{"formula": "RbAlS₂", "sg": "Ama2", "xc": "r2SCAN meta-GGA", "remark": "doubtful", "directionally averaged hole effective mass (harmonic mean) [m0]": 2.482}
{"formula": "ZrHfCrSe", "sg": "Amm2", "case": "(1,1) superlattice", "xc": "r2SCAN meta-GGA", "remark": "doubtful: a missing or small moment may come from starting with too little spin, or none", "mean Cr–neighbor distance (10 nearest neighbors) [angstrom]": 2.871}
{"formula": "CsNaZn₂AsP", "sg": "P4mm", "case": "(1,1) superlattice", "xc": "HSE06 hybrid DFT", "V/N [Å3/atom]": 25.7}
{"formula": "NaPoS2", "sg": "I41/amd", "xc": "HSE06 hybrid DFT", "computed VBM–CBM gap [eV]": 0.00}
{"formula": "Ti₂Fe₂Ni₂GaAl", "sg": "P4̄m2", "xc": "GGA-PBEsol", "theoretical density [g/cc]": 7.240, "mean nearest-neighbor separation [angstrom]": 2.502, "lattice parameter a [angstrom]": 4.083, "c lattice constant [angstrom]": 5.798, "mean Fe–neighbor distance (8 nearest neighbors) [angstrom]": 2.504}
{"formula": "RhSi", "sg": "Pnma", "xc": "SG4", "V/N [Å3/atom]": 13.4, "measured": "RhSi (P21/c): volume 13.04 Å³/atom (diffraction)"}
{"formula": "Ca₂Cu₂BiSb", "sg": "P4̄m2", "case": "(2,2) superlattice", "xc": "PET-OMAD-S (machine-learned potential)", "V/N [Å3/atom]": 23.0}
{"formula": "CuBSeS", "sg": "P4̄", "case": "(2,2) superlattice", "xc": "r2SCAN meta-GGA", "heat of formation [eV atom⁻¹]": -0.31}
{"formula": "Ag2AlFeCl6I2", "sg": "P1", "case": "1 + 1 superlattice", "xc": "r2SCAN meta-GGA", "theoretical density [g/cc]": 3.345, "mean nearest-neighbor separation [angstrom]": 2.307, "lattice parameter a [angstrom]": 5.839, "b lattice parameter [angstrom]": 6.021, "c lattice constant [angstrom]": 10.88, "mean Fe–neighbor distance (3 nearest neighbors) [angstrom]": 2.206}
{"formula": "Hf₂Sn₂S₇Te", "sg": "Cm", "xc": "r²SCAN+D3(BJ)", "V/N [Å3/atom]": 24.1}
{"formula": "BaGa₃Al", "sg": "I4mm", "xc": "r2SCAN meta-GGA", "lattice parameter a [angstrom]": 4.584, "c lattice constant [angstrom]": 10.79, "theoretical density [g/cc]": 5.471, "mean nearest-neighbor separation [angstrom]": 2.816, "mean Ba–neighbor distance (16 nearest neighbors) [angstrom]": 3.519}
{"formula": "PdAgAuSe", "sg": "C2/m", "case": "2 + 2 superlattice", "xc": "TPSS", "DOS within ~0.4 eV of E_F [states/eV per atom]": 0.292}
{"formula": "Co₃Ni₃Cu₂", "sg": "Pmn2₁", "case": "(2,2) superlattice", "xc": "r2SCAN meta-GGA", "DOS within ~0.4 eV of E_F [states/eV per atom]": 0.861, "electron spin polarization in an energy window around E_F [%]": -66.72, "maximum local spin moment [μ_B]": 1.909}
{"formula": "AgAuAl2", "sg": "P-1", "case": "2 + 2 superlattice", "xc": "DFT-LDA", "remark": "doubtful: it includes the strain energy of another functional's geometry", "heat of formation [eV atom⁻¹]": -0.27}
{"formula": "TaCo₂", "sg": "Cmmm", "xc": "PET-OMat-S (machine-learned potential)", "heat of formation [eV atom⁻¹]": -0.22}
{"formula": "GaAlSeS", "case": "sheet, two layers, turned 180°, Se over S", "xc": "r²SCAN-L", "computed VBM–CBM gap [eV]": 1.78}